Simulation summary

Calculations on Ag3 Bi1 S3 [R3c] with PET-OMat-S (machine-learned potential) yield a Hill-averaged shear modulus GH of 7.48 GPa, a Young's modulus (Voigt–Reuss–Hill average) of 20.20 GPa, a C11 of 42.10 GPa, a C12 of 17.52 GPa, a C13 of 19.99 GPa and a C33 of 20.35 GPa.
With DFT-LDA, we obtain for CsHgSbSe3 [Cmc21] (+2% biaxial strain in the (100) plane) a length of lattice vector a of 4.172 Å, a lattice parameter b of 15.55 Å, a cell length c of 11.33 Å, a ρ_calc of 6.259 g/cm^3, an average nearest-neighbour interatomic distance of 2.778 Å and a shortest Cs nearest-neighbour distance of 3.557 Å.
Calculations on Hf1 S1 Te1 [R3m] with PBE+D3(BJ) yield a C13 of 11.87 GPa, a C33 of 39.25 GPa, a C44 of 6.89 GPa and a Voigt-Reuss-Hill Poisson ratio ν_VRH of 0.336.
Calculations on Al5 W1 [P6_322] with PET-MAD-S 1.6 (machine-learned potential) yield a volume per atom of 15 Å3/atom.
Experimentally, In3AlP4 (alloy, P63mc) has a band gap of 2.05 eV (nanostructure, 300 K, cathodoluminescence). With PBE0@PBE, we obtain for In3AlP4 [P-43m] (+2.4% biaxial strain in the (001) plane, other dimensions held) a theoretical direct gap Eg,dir of 2.134 eV.
With HSE06@PBE, we obtain for alumotantite (AlTaO4) (ε_biax = -1% in the (100) plane) a theoretical direct gap Eg,dir of 5.355 eV.
Calculations on As1 Ga3 P1 Sb1 [P3m1] (ε_biax = -0.75% in the (0001) plane) with DFT (PBEsol) (remark: doubtful) yield a near-Fermi-level density of states (DOS, window half-width ≈ 0.2 eV) of 0.032 states/eV per atom.
With revPBE, we obtain for ordered Ba0.5Ca0.5Cd2Sb2 [P2/m] (under uniaxial strain of +3% in the [010] direction) a theoretical band gap Eg of 0.0 eV.
Calculations on a sheet of Ge2SSe (-1.2% biaxial strain in its plane) with revTPSS (remark: doubtful) yield a CBM effective mass of 0.26 mₑ.
With DFT (PBE), we obtain for PrCr2B2 [Fddd] a heat of formation of 0.0 eV per atom.
Calculations on Ni1 Rh1 Ru2 [P3m1] with PET-OMat-S (machine-learned potential) yield a heat of formation of 0.0 eV per atom.
Calculations on Se [R-3] with PET-OMat-S+D3(BJ) (machine-learned potential) yield a relative energy E_rel (reference: P21/c structure) of -34.27 meV per atom.
With PET-OMat-S (machine-learned potential), we obtain for HfNbAs4 [Cm] a volume per atom of 19 Å3/atom.
Calculations on Sr3Hf3Al2C2 [P-4m2] with PET-OMat-S (machine-learned potential) yield a volume per atom of 23 Å3/atom.
Experimentally, Sn (body-centred tetragonal, I41/amd) has a density of 7.28 g/cm³. With DFT (PBEsol), we obtain for hexagonal diamond Sn [P6_3/mmc] a ρ_calc of 5.683 g/cm^3, an average nearest-neighbour interatomic distance of 2.821 Å, a length of lattice vector a of 4.603 Å, a cell length c of 7.563 Å and an average nearest-neighbor distance at the 4-coordinate Sn site of 2.824 Å.
With DFT (PBE), we obtain for tetragonal PbTiO3 [P4mm] (at 4 GPa) (remark: doubtful) a CBM effective mass of 0.81 mₑ.
With DFT (PBE), we obtain for Mn1 Se1 [P6_3/mmc] (+1.5% equibiaxial strain in (10-10), other strain components zero) a largest local magnetic moment (spin contribution) of 3.952 μ_B.
With DFT (PBEsol), we obtain for Cu3 K1 Mn1 S4 [P-43m] a near-Fermi-level density of states (DOS, window half-width ≈ 0.2 eV) of 0.581 states/eV per atom, a spin polarization around the Fermi energy of 100 % and a largest local magnetic moment (spin contribution) of 2.439 μ_B.
With DFT-LDA, we obtain for La1 Lu1 O6 Sc2 [R32] a CBM effective mass of 0.67 mₑ.
With DFT (PBE), we obtain for Pb3SSe2 [Immm] a volume per atom of 29 Å3/atom.
With DFT (PBEsol), we obtain for Mg4SnSiO8 [P3m1] a heat of formation of -2.5 eV per atom.
With WC, we obtain for YSc2InN4 [Pmm2] a hole eff. mass (directional harmonic avg.) of 0.385 mₑ.
Calculations on ordered ZnSe0.25Te0.75 [R3m] (under uniaxial strain of -0.75% in the [0001] direction) with Stillinger-Weber (force field) yield a strain-induced change in total energy of 0.381 meV per atom and a σ_uniaxial (tensile > 0) of -0.583 GPa.
Experiment gives Ca1 Mo1 O6 Sr2 (P21/c) at ambient pressure a band gap of 2.7 eV (powder, diffuse reflectance). Calculations on Ca1 Mo1 O6 Sr2 [Fm-3m] (pressurized to 2 GPa) with HSE06 hybrid DFT yield a theoretical band gap Eg of 3.4 eV.
Calculations on Cu1 F1 [P6_3mc] with r2SCAN meta-GGA yield a heat of formation of -1.1 eV per atom.
With r2SCAN meta-GGA, we obtain for TiVCN [R3m] a ρ_calc of 5.580 g/cm^3, an average nearest-neighbour interatomic distance of 2.085 Å, a length of lattice vector a of 2.967 Å, a cell length c of 14.62 Å and an average nearest-neighbor distance at the 6-coordinate V site of 2.086 Å.
Calculations on Ge2 Sb2 Te5 [Cm] (ε = +2.4% along [001], all other strain components zero) with PET-OMat-S (machine-learned potential) yield a strain-induced change in total energy of 2.837 meV per atom and a σ_uniaxial (tensile > 0) of 1.101 GPa.
Calculations on Co1 Ge4 Mn4 Ni3 [Pm] with DFT (PBE) yield a largest local magnetic moment (spin contribution) of 3.020 μ_B.
With optB88-vdW, we obtain for simple cubic Si (initialized in Pm-3m symmetry) a near-Fermi-level density of states (DOS, window half-width ≈ 0.4 eV) of 0.462 states/eV per atom.
Calculations on Ge1 La1 Pt2 Si1 [Pmm2] with DFT-LDA (remark: doubtful: it includes the strain energy of another functional's geometry) yield a heat of formation of -1.1 eV per atom.
Calculations on AsPN2Cl4 [Cm] (+1.5% uniaxial strain along [010]) with PBE+D3(BJ) yield a theoretical direct gap Eg,dir of 3.007 eV.
Calculations on Ag1 P1 S2 [R-3] with DFT (PBEsol) yield a hole eff. mass (directional harmonic avg.) of 2.221 mₑ.